DFT results

[DFT-PBEsol] CsOs2O6 (space group Fd-3m): lattice constant a = 10.17 Å, crystal density = 7.688 g/cm3, average nearest-neighbor distance ⟨d_NN⟩ = 2.052 Å [observed: a = 10.149 Å (β-pyrochlore)]
[DFT-PBEsol] TiVGe4 (space group F222), -2.4% biaxial strain in the (001) plane: lattice constant a = 4.787 Å, b = 8.215 Å, cell length c = 8.761 Å, crystal density = 7.507 g/cm3, average nearest-neighbor distance ⟨d_NN⟩ = 2.586 Å, shortest bond length from V to its first coordination sphere = 2.592 Å
[DFT-PBEsol] Ga4As3Sb (space group Amm2): lattice constant a = 4.086 Å, b = 8.181 Å, cell length c = 11.56 Å, crystal density = 5.376 g/cm3, average nearest-neighbor distance ⟨d_NN⟩ = 2.475 Å
[DFT-PBE] NiPt (space group P2), under uniaxial strain of +0.8% in the [001] direction: lattice constant a = 4.583 Å, b = 5.359 Å, cell length c = 4.667 Å, crystal density = 15.57 g/cm3, average nearest-neighbor distance ⟨d_NN⟩ = 2.619 Å, shortest bond length from Ni to its first coordination sphere = 2.602 Å
[DFT-PBE] orthorhombic nickel monosilicide (space group Pnma), -1% (100) biaxial strain: lattice constant a = 5.232 Å, b = 3.317 Å, cell length c = 5.566 Å, crystal density = 5.966 g/cm3, average nearest-neighbor distance ⟨d_NN⟩ = 2.285 Å, shortest bond length from Ni to its first coordination sphere = 2.285 Å [observed: NiSi (orthorhombic Pnma): a = 5.178, b = 3.331 Å (Pnma setting, powder XRD, on the paper's own axes); unstrained NiSi (Pnma): density 5.927 g/cm³ (X-ray)]
[DFT-PBE] rhombohedral double perovskite Ba₂BiTaO₆, -1% (0001) biaxial strain: lattice constant a = 6.087 Å, cell length c = 15.00 Å, crystal density = 7.873 g/cm3, average nearest-neighbor distance ⟨d_NN⟩ = 2.187 Å, shortest bond length from O to its first coordination sphere = 2.010 Å, largest O–ligand distance in the first coordination shell = 2.010 Å
[DFT-PBE] Ru₂CoAg (space group Pmmm): lattice constant a = 2.654 Å, crystal density = 10.82 g/cm3, average nearest-neighbor distance ⟨d_NN⟩ = 2.528 Å
[DFT-PBE] ordered PbZr₀.₅Ti₀.₅O₃ (space group P4mm), -3% (001) biaxial strain: lattice constant a = 5.490 Å, cell length c = 4.891 Å, crystal density = 7.316 g/cm3, average nearest-neighbor distance ⟨d_NN⟩ = 2.022 Å, shortest bond length from O to its first coordination sphere = 1.743 Å, largest O–ligand distance in the first coordination shell = 2.088 Å
[r²SCAN+D3(BJ)] NbWSe₃Te (space group P3m1), under uniaxial strain of +1% in the [11̄00] direction: lattice constant a = 3.462 Å, cell length c = 13.11 Å, crystal density = 7.875 g/cm3, average nearest-neighbor distance ⟨d_NN⟩ = 2.597 Å, shortest bond length from W to its first coordination sphere = 2.545 Å, largest W–ligand distance in the first coordination shell = 2.724 Å
[DFT-r2SCAN] trinickel tetrasulfide (space group Fd3̄m), under uniaxial strain of +3% in the [111] direction: lattice constant a = 9.430 Å, crystal density = 4.826 g/cm3, average nearest-neighbor distance ⟨d_NN⟩ = 2.205 Å, shortest bond length from S to its first coordination sphere = 2.171 Å, largest S–ligand distance in the first coordination shell = 2.284 Å, avg. transverse strain ε_T = -0.921 % [observed: unstrained Ni3S4 (Fd-3m): a = 9.48 Å, density 4.7458 g/cm³ (300 K)]
[PBE+D3(BJ)] 2H-tungsten(IV) selenide (space group P6₃/mmc), -2.25% (0001) biaxial strain: lattice constant a = 3.207 Å, cell length c = 12.90 Å, crystal density = 9.876 g/cm3, average nearest-neighbor distance ⟨d_NN⟩ = 2.524 Å, shortest bond length from Se to its first coordination sphere = 2.524 Å, largest Se–ligand distance in the first coordination shell = 2.524 Å [observed: unstrained WSe2 (P63/mmc): a = 3.3 Å; unstrained WSe2 (hexagonal, P63/mmc): density 9 g/cm³]
[DFT-r2SCAN] RbScHf₂O₆ (space group Amm2), at a pressure of 7.5 GPa: lattice constant a = 8.061 Å, b = 5.619 Å, cell length c = 5.825 Å, crystal density = 7.343 g/cm3, average nearest-neighbor distance ⟨d_NN⟩ = 2.076 Å, shortest bond length from Hf to its first coordination sphere = 1.997 Å
[DFT (LDA)] LiFeNbO₄ (space group Imma), under uniaxial strain of +2.4% in the [100] direction: lattice constant a = 5.946 Å, b = 6.070 Å, cell length c = 8.372 Å, crystal density = 4.829 g/cm3, average nearest-neighbor distance ⟨d_NN⟩ = 1.986 Å, shortest bond length from Li to its first coordination sphere = 1.987 Å
[DFT-PBE] ordered GaAs₀.₂₅Sb₀.₇₅ (space group Amm2), under uniaxial strain of +1% in the [010] direction: lattice constant a = 4.318 Å, b = 8.722 Å, cell length c = 12.14 Å, crystal density = 5.224 g/cm3, average nearest-neighbor distance ⟨d_NN⟩ = 2.603 Å, shortest bond length from As to its first coordination sphere = 2.548 Å
[DFT-PBEsol] In₃Ga₂AlN₆ (space group P3m1), under uniaxial strain of -1.5% in the [112̄0] direction: lattice constant a = 3.343 Å, cell length c = 16.47 Å, crystal density = 6.261 g/cm3, average nearest-neighbor distance ⟨d_NN⟩ = 2.000 Å, shortest bond length from Ga to its first coordination sphere = 1.923 Å, largest Ga–ligand distance in the first coordination shell = 2.022 Å
[DFT-PBEsol] MnFePtCo (space group P4mm), -4.5% uniaxial strain along [001]: lattice constant a = 2.893 Å, cell length c = 6.004 Å, crystal density = 12.06 g/cm3, average nearest-neighbor distance ⟨d_NN⟩ = 2.489 Å, shortest bond length from Pt to its first coordination sphere = 2.628 Å, largest Pt–ligand distance in the first coordination shell = 3.054 Å
[DFT-PBEsol] MgPbS2 (space group Pmmn): lattice constant a = 3.840 Å, b = 5.691 Å, cell length c = 7.958 Å, crystal density = 5.645 g/cm3, average nearest-neighbor distance ⟨d_NN⟩ = 2.657 Å
[DFT-PBEsol] ordered Ta₀.₅Nb₀.₅N (space group P6̄), under uniaxial strain of +3% in the [0001] direction: lattice constant a = 5.150 Å, cell length c = 5.953 Å, crystal density = 11.00 g/cm3, average nearest-neighbor distance ⟨d_NN⟩ = 2.074 Å, shortest bond length from Nb to its first coordination sphere = 2.175 Å, largest Nb–ligand distance in the first coordination shell = 2.181 Å
[DFT-r2SCAN] ordered Sc₀.₄In₀.₄Al₀.₂N (space group C2/m), under uniaxial strain of +1.5% in the [010] direction: lattice constant a = 10.58 Å, b = 3.232 Å, cell length c = 7.757 Å, crystal density = 6.034 g/cm3, average nearest-neighbor distance ⟨d_NN⟩ = 2.174 Å, shortest bond length from In to its first coordination sphere = 2.212 Å
[DFT-PBEsol] zinc metasilicate (space group R32), under uniaxial strain of +3% in the [112̄0] direction: lattice constant a = 4.894 Å, cell length c = 12.74 Å, crystal density = 5.219 g/cm3, average nearest-neighbor distance ⟨d_NN⟩ = 1.830 Å, shortest bond length from O to its first coordination sphere = 1.761 Å, largest O–ligand distance in the first coordination shell = 1.964 Å [observed: unstrained ZnSiO3 (amorphous): density 3.86 g/cm³ (glass)]
[DFT-PBE] La₂NiZnO₆ (space group R3̄): lattice constant a = 5.586 Å, cell length c = 13.21 Å, crystal density = 6.950 g/cm3, average nearest-neighbor distance ⟨d_NN⟩ = 2.028 Å
[DFT-PBE] V₂W₃N₅ (space group P6̄m2): lattice constant a = 2.830 Å, cell length c = 14.02 Å, crystal density = 12.36 g/cm3, average nearest-neighbor distance ⟨d_NN⟩ = 2.139 Å
[DFT-PBE] MgCd₂STe₂ (space group Imm2), +2% (100) biaxial strain: lattice constant a = 4.416 Å, b = 4.603 Å, cell length c = 19.09 Å, crystal density = 4.590 g/cm3, average nearest-neighbor distance ⟨d_NN⟩ = 2.709 Å, shortest bond length from Mg to its first coordination sphere = 2.532 Å
[DFT-PBE] ordered Cd₀.₂Zn₀.₈Se (space group I4̄m2): lattice constant a = 4.112 Å, cell length c = 29.29 Å, crystal density = 5.157 g/cm3, average nearest-neighbor distance ⟨d_NN⟩ = 2.508 Å, shortest bond length from Zn to its first coordination sphere = 2.488 Å, largest Zn–ligand distance in the first coordination shell = 2.494 Å
[DFT (LDA)] rubidium bromide (space group Pm3̄m): lattice constant a = 3.967 Å, crystal density = 4.398 g/cm3, average nearest-neighbor distance ⟨d_NN⟩ = 3.436 Å, shortest bond length from Rb to its first coordination sphere = 3.436 Å, largest Rb–ligand distance in the first coordination shell = 3.436 Å [observed: RbBr (Fm-3m): density 3.35 g/cm³ (single crystal, 300 K)]
[DFT-PBE] Au₃Cu₂Ag₃ (space group P4̄m2), -1.5% (001) biaxial strain: lattice constant a = 3.979 Å, cell length c = 8.246 Å, crystal density = 13.25 g/cm3, average nearest-neighbor distance ⟨d_NN⟩ = 2.814 Å, shortest bond length from Cu to its first coordination sphere = 2.814 Å, largest Cu–ligand distance in the first coordination shell = 2.875 Å
[DFT-PBE] Sr₂TiSnO₆ (space group Fm3̄m), at a pressure of 6 GPa: lattice constant a = 7.959 Å, crystal density = 5.768 g/cm3, average nearest-neighbor distance ⟨d_NN⟩ = 2.126 Å, shortest bond length from O to its first coordination sphere = 1.942 Å, largest O–ligand distance in the first coordination shell = 2.037 Å, ΔV/V_0 = -3.500 %
[DFT-PBE] PbSi₇C₈ (space group P3m1): lattice constant a = 3.170 Å, cell length c = 20.94 Å, crystal density = 4.554 g/cm3, average nearest-neighbor distance ⟨d_NN⟩ = 1.907 Å, shortest bond length from Si to its first coordination sphere = 1.837 Å, largest Si–ligand distance in the first coordination shell = 1.934 Å
[DFT-PBE] HfVSe₂Te₂, two-dimensional crystal: lattice constant a = 3.697 Å, b = 6.381 Å, average nearest-neighbor distance ⟨d_NN⟩ = 2.639 Å, separation of the outermost nuclei along the surface normal = 3.418 Å, shortest bond length from Hf to its first coordination sphere = 2.615 Å, largest Hf–ligand distance in the first coordination shell = 2.910 Å
[DFT-PBE] Tm₃Mn₄Cd₄ (space group Immm): lattice constant a = 4.729 Å, b = 6.718 Å, cell length c = 14.81 Å
[DFT-PBEsol] KCeHf₂O₆ (space group Amm2), at a pressure of 15 GPa: lattice constant a = 8.045 Å, b = 5.585 Å, cell length c = 5.585 Å, crystal density = 8.368 g/cm3, average nearest-neighbor distance ⟨d_NN⟩ = 2.140 Å, average of the 5 shortest interatomic distances from the Ce site = 2.624 Å
[DFT-PBEsol] Zr4O7Te (space group Pmm2): lattice constant a = 3.494 Å, b = 3.768 Å, cell length c = 12.81 Å, crystal density = 5.950 g/cm3, average nearest-neighbor distance ⟨d_NN⟩ = 2.106 Å, shortest bond length from O to its first coordination sphere = 1.978 Å